We ran hybrid DFT (HSE06) on HgZn2S2Te (#8) (fixed Cd2HgS2Te cell) and found that its calculated Eg^dir is 0.993 eV.

We ran M06-HF on Sr4HgPb2 (R-3m) and found that its calculated Eg^dir is 4.233 eV.

When Nb13CuO33 (#12) (+3% biaxial strain parallel to (100)) is calculated with hybrid DFT (HSE06), the calculated Eg^dir is 2.501 eV, the elastic strain energy is 21.60 meV/atom and the mean in-plane stress σ∥ (positive = tensile) is 7.803 GPa.

When C4H6N4O3Se2 (#2) is calculated with r²SCAN+D3(BJ), the calculated Eg^dir is 3.408 eV.

When ZnHg3CdTe5 (#160) is calculated with hybrid DFT (HSE06), the calculated Eg^dir is 0.387 eV.

We ran hybrid DFT (HSE06) on Al5InP3Sb3 (#156) (+0.8% biaxial strain parallel to (0001)) and found that its calculated Eg^dir is 0.283 eV.

We ran hybrid DFT (HSE06) on BaHfBi2O8 (C2/m) and found that its calculated Eg^dir is 2.179 eV.

When Mg3P2O8 (#64) (+1% biaxial strain parallel to (001)) is calculated with DFT (r2SCAN), the calculated Eg^dir is 6.205 eV.

When ZnSnSSe (#156) is calculated with DD-RSH-CAM, the calculated Eg^dir is 1.816 eV.

We ran GW (G0W0@PBE) on rutile germanium oxide (#136) (uniaxial strain ∥ [100]: -0.5%) and found that its calculated Eg^dir is 3.650 eV. As measured, unstrained GeO2 (rutile, P42/mnm) has a band gap of 4.68 eV (10 K, optical absorption).

When GaAlPAs (Pmm2) (at 6 GPa) is calculated with hybrid DFT (HSE06), the calculated Eg^dir is 2.078 eV.

We ran HSE06+D3(BJ) on In3GaSe3S (R3m) (+2.4% shear strain between [11-20] and [0001]) and found that its calculated Eg^dir is 1.285 eV.

We ran hybrid DFT (HSE06) on ordered PdSe0.5S1.5 (#4) (remark: doubtful) and found that its calculated Eg^dir is 1.602 eV.

We ran r²SCAN+D3(BJ) on C8H12O4 (#2) and found that its calculated Eg^dir is 3.729 eV.

When C6H5NO3 (#11) is calculated with CAM-B3LYP, the calculated Eg^dir is 7.022 eV.

We ran SCAN on Al4B3P3As4 (#160) (uniaxial strain ∥ [0001]: +1.5%, transverse dimensions constant) and found that its calculated Eg^dir is 0.841 eV.

We ran HSE06+D3(BJ) on PdTa2S6 (#12) (remark: doubtful) and found that its calculated Eg^dir is 0.668 eV.

When zirconium oxide (ZrO2) (#60) is calculated with DD-r²SCANH, the calculated Eg^dir is 6.630 eV. In experiments on ZrO2 (monoclinic, P21/c), the smallest direct gap is 5.3 eV (electron energy loss spectroscopy).

When FeSbTe (P21/c) (+0.75% uniaxial strain along [100]) is calculated with DFT-PBEsol, the calculated Eg^dir is 0.419 eV.

When GaAl4PAs4 (Imm2) is calculated with r²SCANh, the calculated Eg^dir is 2.257 eV.

We ran DFT (LDA) on Na3GaI4 (I4/mmm) (+3% uniaxial strain along [110], other dimensions held) and found that its calculated Eg^dir is 2.130 eV.

We ran r²SCAN50 on CuAgRb2Te2 (#187) and found that its calculated Eg^dir is 3.668 eV.

We ran hybrid DFT (HSE06) on TiSr2Ba2GeS8 (#6) (fixed Ba2Sr2PbGeS8 cell) and found that its calculated Eg^dir is 3.306 eV.

When CuRb5As2 (#166) (fixed Cs5CuAs2 cell) is calculated with hybrid DFT (HSE06), the calculated Eg^dir is 0.864 eV.

We ran evGW@r²SCAN on Cu2SrO2 (#141) (+1.5% biaxial strain parallel to (110)) and found that its calculated Eg^dir is 2.942 eV. Experimentally, unstrained Cu2SrO2 (tetragonal, I41/amd) has a band gap of 3.3 eV (direct).

When C4H12F4O2S2Sn2 (#2) (pressure: 6 GPa) is calculated with HISS+SOC, the calculated Eg^dir is 5.666 eV.

When Zn2SnPb2Se5 (#107) is calculated with hybrid DFT (HSE06), the calculated Eg^dir is 1.311 eV.

We ran hybrid DFT (HSE06) on Bi2Te3O10 (C2/c) (-2.25% biaxial strain in the (001) plane, other dimensions held) and found that its calculated Eg^dir is 3.999 eV.

When Ta2AlYO8 (#82) is calculated with DFT (r2SCAN), the calculated Eg^dir is 3.928 eV.

When SnTiCa2PN3 (#6) (fixed Ca2ZrSnPN3 cell) is calculated with hybrid DFT (HSE06), the calculated Eg^dir is 0.633 eV.

When ZrTiS4 (P2/m) (+3% biaxial strain in the (100) plane, other dimensions held) is calculated with optB88-vdW, the calculated Eg^dir is 0.452 eV.

We ran B3LYP on chlorine monofluoride (ClF) (#14) and found that its calculated Eg^dir is 4.167 eV.